Cd2SSe (No. 160); hybrid DFT (HSE06); calculated Eg 1.60 eV
B2 CuPd, (110) face, 14.7 Å film; DFT (PBEsol); calculated Eg 0.00 eV; vs lab value: bulk CuPd (Pm-3m): band gap 0 eV (metallic, no gap)
CoCuNiRu (No. 119), (100) face, 3.6 Å film; DFT (PBEsol) (remark: doubtful: the gap is so narrow that the bands may be crossed or inverted); calculated Eg 0.05 eV
hcp technetium, (10-10) face, 9.4 Å film; DFT (PBEsol); calculated Eg 0.00 eV; vs lab value: bulk Tc (hcp, P63/mmc): band gap 0 eV (a metal, no gap)
La7Sc (No. 187); vdW-DF-C09; calculated Eg 0.00 eV
S3SeTaW (No. 12); r2SCAN+rVV10; calculated Eg 0.00 eV
zinc-blende cadmium sulfide (No. 216), (110) face, 12.4 Å film; hybrid DFT (HSE06); calculated Eg 2.58 eV; vs lab value: bulk CdS (sphalerite, F-43m): band gap 2.42 eV (298 K)
stishovite (SiO2) (P42/mnm), (100) surface, 8.5 Å film; DFT (PBE); calculated Eg 4.56 eV; vs lab value: bulk SiO2 (P42/mnm): optical gap 8.75 eV (single crystal, 290 K, optical absorption threshold)